DFT results

Q: What does HSE give for Bi₄Si₃O₁₂ (bismuth orthosilicate) in I4̄3d?
A: The electronic permittivity is 3.68.

Task: estimate the HSEsol result for YAG (YAG) in Ia3̄d.
Answer: lattice constant a 11.915 Å
As measured, it has a = 12.01 Å (cubic, 300 K).

Q: What does B3LYP give for Bi2Mo2O9 in P21/c (remark: of the electrons alone, at long wavelengths)?
A: The refractive index is 2.09 and the birefringence is 0.0258.

Task: estimate the rev-vdW-DF2 result for α-divanadium carbide.
Answer: formation energy -0.53 eV/atom
Measurements on V2C (phase not stated) find a formation enthalpy of -146 kJ/mol (298 K).

Task: estimate the LAK result for NaInO₂ (sodium indate) in R3̄m.
Answer: lattice constant a 3.268 Å and lattice constant c 16.264 Å
When it is measured, a = 3.235, c = 16.35 Å (CsCl2I type).

Task: estimate the r2SCAN+U result for monoclinic tungsten dioxide.
Answer: volume 11.4 Å³/atom
As measured, it has a volume of 11.09 Å³/atom (diffraction).

Q: What does r²SCAN give for EuKPSe₄ in P2₁/m?
A: The spin moment of Eu is 6.85 μB.

Task: estimate the PBE0 result for antiferroelectric orthorhombic sodium niobate in Pbcm.
Answer: calculated band gap 4.67 eV
Measurements on it find a band gap of 3.45 eV (orthorhombic perovskite).

Task: estimate the r2SCAN0 result for BiAgP₂S₆ in P1̄.
Answer: volume 23.1 Å³/atom
Experimentally, it has a volume of 21.67 Å³/atom (293 K, diffraction).

Q: What does revPBE give for Li₂WO₆Te in P2₁/c?
A: The calculated band gap is 3.63 eV.

Q: What does LC-ωPBE give for rock-salt RbBr in Fm-3m (on the r2SCAN+rVV10 structure)?
A: The calculated least direct gap is 10.63 eV.
As measured, RbBr (Fm-3m) has a band gap of 7.4 eV (rocksalt).

Task: estimate the r2SCAN+D3 result for Sb2O5 in C2/c.
Answer: formation energy -1.47 eV/atom
Experiment gives Sb2O5 (C2/c) a formation enthalpy of -230 kcal/mol (291 K).

Q: What does r2SCAN+rVV10 give for marcasite-type chromium diantimonide?
A: The lattice constant a is 6.056 Å, the lattice constant b is 6.917 Å and the lattice constant c is 3.303 Å.
Measurements on it find a = 6.027, b = 6.874, c = 3.272 Å (diffraction, on the paper's own axes).

Q: What does r²SCAN give for rhombohedral Sb in R-3m?
A: The elastic constant C44 is 30.0 GPa and the elastic constant C66 is 35.7 GPa.
Measurements on it find a C44 of 39.3 GPa (single crystal, 295 K) and a C66 of 34.2 GPa (single crystal, ultrasonic pulse echo).

Task: estimate the HSEsol result for AsI₃ (arsenic triiodide) in R3̄.
Answer: lattice constant a 7.176 Å and lattice constant c 20.708 Å
Experimentally, it has a = 7.215, c = 21.468 Å.

Q: What does r²SCAN give for Rb₂CuCl₄ (rubidium tetrachlorocuprate) in Cmce?
A: The net magnetic moment is 0.14 μB/atom.